Computed values

## Co$_2$NiPt (Cmmm)
DFT-PBEsol results
cell length a: 5.051 angstrom
b: 7.225 angstrom
c-axis length: 2.581 angstrom
ρ$_{calc}$: 13.11 g/cm3
nearest-neighbor distance averaged over all atoms: 2.526 angstrom
mean Co–neighbor distance (12 nearest neighbors): 2.554 angstrom

## cubic Mg$_2$Sn
DFT-PBE results
cell length a: 6.810 angstrom
ρ$_{calc}$: 3.518 g/cm3
nearest-neighbor distance averaged over all atoms: 2.949 angstrom
minimum distance between any two atoms: 2.949 angstrom
expt.: a = 6.762 Å (antifluorite), density 3.53 g/cm³ (antifluorite)

## Be12Ti (I4/mmm)
DFT-r2SCAN results
cell length a: 7.317 angstrom
c-axis length: 4.163 angstrom
expt.: a = 7.376, c = 4.2 Å (powder, 303 K, X-ray diffraction)

## Si2COS (Cc)
DFT-PBEsol results
cell length a: 9.310 angstrom
b: 6.171 angstrom
c-axis length: 5.449 angstrom

## AlB2-type MgB2 (P6/mmm), Al substituting for B, 1 in 16
DFT (LDA) results
cell length a: 3.104 angstrom
c-axis length: 3.552 angstrom
average of the 3 shortest interatomic distances from the doping site: 2.035 angstrom
volumetric strain based on volume per atom: 7.098 %

## PdPtSi$_2$ (P4mm), substitutional As on the Si site (As$_\text{Si}$) (next to 4 Pd and 2 Pt), substitution level 1/16
DFT-PBE results
cell length a: 3.438 angstrom
c-axis length: 5.017 angstrom
average of the 6 shortest interatomic distances from the doping site: 2.624 angstrom
volumetric strain based on volume per atom: 1.265 %

## WMoS2Se2 (P3m1), Br substituting for S (site 1 of 4), 1 in 12
r2SCAN+D3(BJ) results
cell length a: 3.238 angstrom
c-axis length: 25.55 angstrom
average of the 3 shortest interatomic distances from the doping site: 2.639 angstrom
volumetric strain based on volume per atom: 0.776 %

## Al$_4$CuRu (R$\bar{3}$m), substitutional Zn on the Cu site (Zn$_\text{Cu}$), 25% Zn-doped
DFT-PBE results
cell length a: 4.135 angstrom
c-axis length: 20.51 angstrom
average of the 8 shortest interatomic distances from the doping site: 2.617 angstrom
volumetric strain based on volume per atom: 1.175 %

## ordered In$_{0.5}$Ga$_{0.5}$N (P3m1)
DFT-PBEsol results
cell length a: 3.354 angstrom
c-axis length: 5.500 angstrom

## ordered Cd$_{0.2}$Zn$_{0.8}$Se (R3m)
DFT-PBEsol results
cell length a: 4.041 angstrom
c-axis length: 49.84 angstrom
ρ$_{calc}$: 5.432 g/cm3
nearest-neighbor distance averaged over all atoms: 2.455 angstrom
minimum distance between any two atoms: 2.432 angstrom

## PtTe (R-3m)
DFT-PBEsol results
cell length a: 3.962 angstrom
c-axis length: 19.83 angstrom
ρ$_{calc}$: 11.93 g/cm3
nearest-neighbor distance averaged over all atoms: 2.597 angstrom
minimum distance between any two atoms: 2.597 angstrom
expt.: a = 3.958, c = 19.819 Å (295 K, powder X-ray diffraction)

## HfZrN2 (R-3m)
DFT-PBEsol results
cell length a: 3.194 angstrom
c-axis length: 15.72 angstrom
ρ$_{calc}$: 10.68 g/cm3
nearest-neighbor distance averaged over all atoms: 2.246 angstrom
minimum distance between any two atoms: 2.230 angstrom

## MoSeTe$_3$W (P3m1)
rev-vdW-DF2 results
cell length a: 3.474 angstrom
c-axis length: 13.86 angstrom

## ordered HfS0.5Se0.5Te (Cm)
PBE+D3(BJ) results
cell length a: 26.34 angstrom
b: 3.759 angstrom
c-axis length: 6.519 angstrom

## BaF$_2$I$_2$Sr (R$\bar{3}$m), substitutional Cs on the Ba site (Cs$_\text{Ba}$), substitution level 1/4
DFT-PBEsol results
cell length a: 4.198 angstrom
c-axis length: 37.11 angstrom
average of the 6 shortest interatomic distances from the doping site: 3.507 angstrom
volumetric strain based on volume per atom: -0.366 %

## Mg$_2$S$_3$Se$_3$SnZn$_3$ (P31m)
DFT-PBE results
cell length a: 6.963 angstrom
c-axis length: 7.066 angstrom
ρ$_{calc}$: 3.898 g/cm3
nearest-neighbor distance averaged over all atoms: 2.477 angstrom
minimum distance between any two atoms: 2.374 angstrom

## GaLiS$_2$ (R3m), substitutional Br on the S site (Br$_\text{S}$) (next to 3 Ga and 1 Li), 7.14% Br-doped
DFT-PBE results
cell length a: 3.929 angstrom
c-axis length: 19.35 angstrom
average of the 4 shortest interatomic distances from the doping site: 2.778 angstrom
volumetric strain based on volume per atom: 5.037 %

## MoSe$_2$Te$_2$W (P3m1), substitutional Nb on the W site (Nb$_\text{W}$), substitution level 1/4
r2SCAN+D3(BJ) results
cell length a: 3.442 angstrom
c-axis length: 13.45 angstrom
average of the 6 shortest interatomic distances from the doping site: 2.662 angstrom
volumetric strain based on volume per atom: 0.472 %

## Ge$_2$Hf$_2$NiPt (P$\bar{4}$m2), substitutional Au on the Ni site (Au$_\text{Ni}$), substitution level 1/4
DFT-PBE results
cell length a: 4.297 angstrom
c-axis length: 6.116 angstrom
average of the 8 shortest interatomic distances from the doping site: 2.704 angstrom
volumetric strain based on volume per atom: 2.483 %

## MgO$_3$Zn$_2$ (Cm)
DFT (LDA) results
cell length a: 16.68 angstrom
b: 3.222 angstrom
c-axis length: 5.116 angstrom

## orthorhombic-I HfO$_2$
DFT-PBEsol results
cell length a: 5.135 angstrom
b: 5.249 angstrom
c-axis length: 10.07 angstrom
ρ$_{calc}$: 10.30 g/cm3
nearest-neighbor distance averaged over all atoms: 2.082 angstrom
mean Hf–neighbor distance (7 nearest neighbors): 2.130 angstrom
expt.: a = 5.06, b = 10.017, c = 5.228 Å (diffraction, on the paper's own axes); HfO2 (phase not stated): density 10.2 g/cm³

## O$_4$TbV (I4$_1$/amd)
DFT-PBE results
cell length a: 7.246 angstrom
c-axis length: 6.345 angstrom
ρ$_{calc}$: 5.459 g/cm3
nearest-neighbor distance averaged over all atoms: 1.828 angstrom
mean Tb–neighbor distance (8 nearest neighbors): 2.404 angstrom
expt.: a = 7.179, c = 6.324 Å (zircon)

## Cu2Sb-type AsFe$_2$, substitutional Ge on the As site (Ge$_\text{As}$), 25% Ge-doped
DFT-PBE results
cell length a: 3.657 angstrom
c-axis length: 5.837 angstrom
average of the 9 shortest interatomic distances from the doping site: 2.504 angstrom
volumetric strain based on volume per atom: 0.120 %

## N$_8$Sc$_7$Y (P2/m), substitutional O on the N site (O$_\text{N}$) (site 2 of 4), substitution level 1/16
DFT-PBEsol results
cell length a: 5.537 angstrom
b: 3.193 angstrom
c-axis length: 10.61 angstrom
average of the 6 shortest interatomic distances from the doping site: 2.280 angstrom
volumetric strain based on volume per atom: -0.296 %

## ordered Cd$_{0.5}$Hg$_{0.5}$Se (P3m1), substitutional In on the Hg site (In$_\text{Hg}$), 25% In-doped
DFT-PBEsol results
cell length a: 4.378 angstrom
c-axis length: 7.019 angstrom
average of the 4 shortest interatomic distances from the doping site: 2.656 angstrom
volumetric strain based on volume per atom: 1.660 %

## O$_4$SbSc (I$\bar{4}$), substitutional Cd on the Sc site (Cd$_\text{Sc}$), substitution level 1/8
DFT-r2SCAN results
cell length a: 6.028 angstrom
c-axis length: 8.530 angstrom
average of the 4 shortest interatomic distances from the doping site: 2.123 angstrom
volumetric strain based on volume per atom: -3.039 %

## Al$_6$MoNb (P4/mmm), substitutional Si on the Al site (Si$_\text{Al}$) (next to 8 Al and 4 Mo), substitution level 1/24
DFT-PBE results
cell length a: 3.831 angstrom
c-axis length: 8.485 angstrom
average of the 12 shortest interatomic distances from the doping site: 2.734 angstrom
volumetric strain based on volume per atom: -0.109 %

## AlO$_4$Ta (C2/m), substitutional Cl on the O site (Cl$_\text{O}$) (site 1 of 4), substitution level 1/24
DFT-PBEsol results
cell length a: 12.19 angstrom
b: 3.895 angstrom
c-axis length: 6.398 angstrom
average of the 3 shortest interatomic distances from the doping site: 2.468 angstrom
volumetric strain based on volume per atom: 2.762 %

## EuGe2-type CaSi2 (P-3m1), In substituting for Si, 1 in 18
DFT-PBE results
cell length a: 3.934 angstrom
c-axis length: 4.953 angstrom
average of the 3 shortest interatomic distances from the doping site: 2.577 angstrom
volumetric strain based on volume per atom: 2.577 %

## chalcopyrite CuInSe2 (I-42d), Sn substituting for In, 25% Sn
DFT-PBE results
cell length a: 5.898 angstrom
c-axis length: 11.89 angstrom
average of the 4 shortest interatomic distances from the doping site: 2.759 angstrom
volumetric strain based on volume per atom: 1.666 %

## HfSiO4 (Pmn21)
DFT-PBEsol results
cell length a: 2.980 angstrom
b: 9.139 angstrom
c-axis length: 4.457 angstrom
ρ$_{calc}$: 7.402 g/cm3
nearest-neighbor distance averaged over all atoms: 1.860 angstrom
minimum distance between any two atoms: 1.753 angstrom
expt.: HfSiO4 (hafnon (zircon type), I41/amd): density 6.97 g/cm³

## AlAsInP (Pmn2$_1$)
DFT-r2SCAN results
cell length a: 4.092 angstrom
b: 8.164 angstrom
c-axis length: 5.792 angstrom
ρ$_{calc}$: 4.251 g/cm3
nearest-neighbor distance averaged over all atoms: 2.430 angstrom
mean P–neighbor distance (4 nearest neighbors): 2.500 angstrom